DFT results

NbW3S4Se4 (P3m1, trigonal), neutral W vacancy (site 3 of 3), 36-atom supercell, referenced to the pure elements by PET-MAD-S 1.6 (machine-learned potential) (remark: doubtful: it includes the strain energy of another functional's geometry) => ΔEf 4.6 eV
ordered GeS0.25Se0.75, 2D slab by HSE => ionization potential (IP) 4.4 eV
PdFe (R-3m, rhombohedral) by SevenNet-0 (machine-learned potential) => V/N 14 A^3/atom
(10-10) platinum diantimonide surface (P-3m1, trigonal), 13.8 Å slab by GGA-PBE => N(E) within ~0.2 eV of EF 0.489 states/eV per atom
Al3PAsSb (P3m1) by LDA => bulk modulus K 71 GPa
carbon (R-3m, rhombohedral), 2D slab, 2 monolayers by rev-vdW-DF2 (remark: doubtful) => workfunction 4.4 eV; vs measured: C (graphene monolayer, P63/mmc): work function 4.4 eV (monolayer, UPS)
Zr2CN (P4/nmm, tetragonal), neutral interstitial C, 32-atom simulation cell by LDA => N(E) within ~0.4 eV of EF 0.242 states/eV per atom
YRu2Si2 (I4/mmm, tetragonal) by r²SCAN => computed energy gap 0.0 eV
C15 Laves phase BaPd2 (Fd-3m), Ag substituting for Pd, 1 in 16 by GGA-PBEsol => energy of substitution 0.7 eV
(11-20) titanium(III) nitride surface (P-6m2, hexagonal), 8.6 Å slab by GGA-PBEsol => workfunction 3.6 eV; vs measured: TiN (Fm-3m): work function 4.5 eV (approximate value)
TiIrO4 (Cmmm, orthorhombic), neutral O vacancy (next to 1 Ir and 2 Ti), 24-atom simulation cell by LDA => N(E) within ~0.4 eV of EF 0.427 states/eV per atom
θ-Al2O3 (C2/m), (100) surface, 17.4 Å film by r²SCAN => ionization potential (IP) 7.1 eV
(100) SnCO4 surface (I-4, tetragonal), 4.8 Å slab by MACE-MPA-0 (machine-learned potential) => specific surface energy 0.5 J m⁻²
(100) TiNiSi2 surface (Pmn21, orthorhombic), 5.7 Å slab by GGA-PBEsol => mean distance to the closest neighbouring atom 2.391 angstrom, slab thickness d between the centres of the outermost atoms 4.066 angstrom, separation of the closest pair of atoms 2.285 angstrom
ordered Cd0.75Hg0.25Se (P3m1, trigonal), Cd-site Au (site 1 of 3), 1-in-12 replacement by PBE+D3 (remark: doubtful: it includes the strain energy of another functional's geometry) => energy of substitution 2.3 eV
ordered Ge0.75Si0.25O2 (C2/m, monoclinic), Si-site Al, 1-in-4 replacement by GGA-PBE (remark: doubtful: it includes the strain energy of another functional's geometry) => energy of substitution 0.5 eV
ZnAlInSe4 (I-4), neutral Al-on-In antisite, 35-atom cell by r²SCAN => average outward displacement of the defect's nearest neighbors -0.181 angstrom, maximum displacement of a host atom from its unrelaxed position 0.182 angstrom
Na2PS3 (C2/m), (110) surface, 11.1 Å film by GGA-PBE => EA 2.1 eV
CdInGaSe4 (I-4, tetragonal) by LDA => V/N 25 A^3/atom
Ge4SeS3 (R3m) by GLLB-SC => electron effective mass 0.32 m_e
Ti2Co4AgAl (Cmmm), (100) surface, 12.1 Å film by GGA-PBEsol => workfunction 4.5 eV
TiTaO4 (Cmmm, orthorhombic), Ta-site Sb, doped at 1 in 4, biaxially strained by -1% in the (100) plane (tetragonal {110}) by WC (remark: doubtful) => N(E) within ~0.4 eV of EF 0.316 states/eV per atom, spin polarisation near the Fermi level 14.65 %, net spin magnetisation per cell 0.601 μ_B, highest spin moment of any atom 0.161 μ_B
W2MoTeO12 (P1, triclinic) by GGA-PBEsol => mass per unit volume 6.111 g/cm3, mean distance to the closest neighbouring atom 1.827 angstrom, a 3.875 angstrom, lattice parameter b 7.374 angstrom, mean nearest-neighbour (NN) distance of molybdenum for a coordination number of 6 1.914 angstrom, mean nearest-neighbour (NN) distance of tellurium for a coordination number of 6 1.928 angstrom
CoCdSb4 (P21/c) by SevenNet-l3i5 (machine-learned potential) => G_VRH 15.41 GPa, VRH-averaged elastic modulus E 42.79 GPa, highest Γ-point phonon frequency of the simulation cell 222.6 1/cm